- 3R-MoSSe (R3m), sheet, 2 layers: PBE+D3(BJ) (remark: doubtful) electron affinity 5.05 eV
- HgZn3Te4 (P3m1, #156): PBE calculated widest gap near the Fermi level 0.420 eV, calculated gap between filled and empty levels 0.420 eV
- Hf3CN2 (I4/mmm, #139): PBE volume 12.0 Å³ per atom
- WN (P63mc), C substituting for N, 1 in 18: r²SCAN density of states within about 0.4 eV of the Fermi level 0.623 states/eV per atom
- monoclinic ZrO2 (P21/c), (010) surface, 10.5 Å film: PBEsol electron affinity 1.54 eV [measured: ZrO2 (phase not stated): electron affinity 2.4 eV]
- CdHg5Se3S3 (Pm, #6): SevenNet-0+D3(BJ) (machine-learned potential) energy of formation -0.26 eV per atom
- SnSi3 (P3m1), Bi substituting for Sn, 1 in 9: PBEsol calculated gap between filled and empty levels 0.000 eV
- Na3PS4 (I-43m, #217), (001) face, 10.4-Å-thick slab: PBE+D3 (remark: doubtful: it includes the strain energy of another functional's geometry) surface energy 0.51 J/m²
- vacancy-ordered double perovskite Cs2HfCl6, (111) face, 11.9-Å-thick slab: HSE06@PBE calculated smallest direct gap 5.892 eV [measured: bulk Cs2HfCl6 (Fm-3m): optical gap 5.6 eV (powder, photoluminescence excitation maximum of the intrinsic 375 nm emission)]
- Ba2YTaO6 (Fm-3m), (110) surface, 12.0 Å film: PBE surface energy 1.25 J/m²
- dolomite-type MgB2SnO6: HSEsol calculated widest gap near the Fermi level 5.720 eV, calculated gap between filled and empty levels 5.720 eV
- TiBrCl (P4/nmm, #129): LDA lowest optical phonon at the zone centre (negative if imaginary) 25.41 cm⁻¹
- InGaAl4P6 (C222, #21): PET-OMAD-S (machine-learned potential) shear modulus (Hill average) 39.65 GPa, Young's modulus (Hill average) 101.9 GPa, highest zone-centre vibration of the computed cell 431.8 cm⁻¹, energy of mixing from GaAl2P3 and InAl2P3 in the I-4m2 structure 0.922 meV/atom, Poisson's ratio (Hill average) 0.285, Vickers hardness (empirical estimate) 5.987 GPa
- RuCuAl4 (P4/nmm, #129), (100) face, 6.2-Å-thick slab: PET-OMat-S (machine-learned potential) surface energy 1.28 J/m²
- GaAl5N6 (P3m1), Zn substituting for Ga, 1 in 4: PBEsol lattice constant a 3.120 Å, lattice constant c 15.12 Å, mean distance from the doped site to its 4 nearest neighbours 1.987 Å, change in volume per atom 0.125 %
- B2 HfRu (Pm-3m, #221), (110) face, 11.3-Å-thick slab: PBE density of states within about 0.2 eV of the Fermi level 0.588 states/eV per atom
- cubic BaSnO3 (Pm-3m), neutral Sn vacancy, 40-atom cell, from the pure elements: RPBE (remark: doubtful: it includes the strain energy of another functional's geometry) defect formation energy 9.36 eV
- Pb4SnSe5 (I4/mmm, #139), (110) face, 9.1-Å-thick slab: PBEsol surface energy 0.30 J/m²
- Zr2CN (R-3m): r²SCAN density of states within about 0.2 eV of the Fermi level 0.236 states/eV per atom, mean Fermi velocity 8.654 10⁵ m/s
- Li (Fm-3m, #225), (110) face, 9.2-Å-thick slab: PBE work function 2.41 eV [measured: Li (phase not stated): work function 2.9 eV (polycrystal, not well substantiated, field emission)]
- ZrSeTe (P3m1, #156): PBE+D3(BJ) density of states within about 0.2 eV of the Fermi level 0.259 states/eV per atom, mean Fermi velocity 4.210 10⁵ m/s
- CdHgS2 (R3m, #160), (11-20) face, 4.1-Å-thick slab: PET-MAD-S 1.6 (machine-learned potential) surface energy 0.29 J/m²
- Al3BN4 (P-43m): LDA energy of formation -1.46 eV per atom
- LiAlS2 (R3m, #160): PBEsol lattice constant a 3.760 Å, lattice constant c 19.24 Å, density 2.073 g/cm³, mean distance to the nearest neighbour 2.233 Å, shortest distance between two atoms 2.130 Å